Simulation summary

According to r2SCAN meta-GGA, a nanosheet of Bi2Se2Te has a calculated VBM–CBM gap of 1.40 eV. At the r2SCAN+rVV10 level, a nanosheet of GeS (germanium monosulfide) shows a calculated VBM–CBM gap of 1.54 eV. At the PBE0 level, KScSn2O6 (space group Amm2) (at 8 GPa) shows a calculated VBM–CBM gap of 4.41 eV. At the DFT (PBEsol) level, In2GaAsSb2 (space group P3m1, no. 156) (+2% [1-100] uniaxial strain) shows a calculated VBM–CBM gap of 0.00 eV. At the rSCAN level, TiZr2O6 (space group P-3m1) (on the lattice of HfZr2O6) shows a calculated VBM–CBM gap of 2.21 eV. At the GLLB-SC level, Cs2KInI6 (space group Fm-3m, no. 225) shows a calculated VBM–CBM gap of 2.71 eV. In the lab, SiO2 (P3221) shows a band gap of 9.0 eV (quartz, approximate). At the GLLB-SC level, α-quartz SiO2 (space group P3221) shows a calculated VBM–CBM gap of 9.79 eV. According to optB86b-vdW, CuPt-ordered In2PAs has a calculated VBM–CBM gap of 0.00 eV. In experiments on unstrained ZrO2 (tetragonal, P42/nmc), the band gap is 5.8 eV. According to GW (G0W0@PBE), tetragonal zirconia (+1.5% equibiaxial strain in (110)) has a calculated VBM–CBM gap of 5.47 eV. Measurements on Si0.5Ge0.5 (alloy, amorphous) find an optical gap of 1.45 eV (film, hydrogenated a-Si,Ge:H, about 50 at.% Ge, glow discharge, Tauc plot). According to r2SCAN meta-GGA, SiGe (space group P63/mmc, no. 194) (under 2 GPa) has a calculated VBM–CBM gap of 0.00 eV. At the r2SCAN meta-GGA level, Si2GeSn (space group P-4m2) (-2% uniaxial strain along [001]) shows a calculated VBM–CBM gap of 0.38 eV. Experimentally, unstrained CaF2 (Fm-3m) has an optical gap of 11.2 eV (VUV reflectance). At the DFT (PBEsol) level, cubic calcium fluoride (+2.4% biaxial strain in (001), no Poisson relaxation) shows a calculated VBM–CBM gap of 6.87 eV.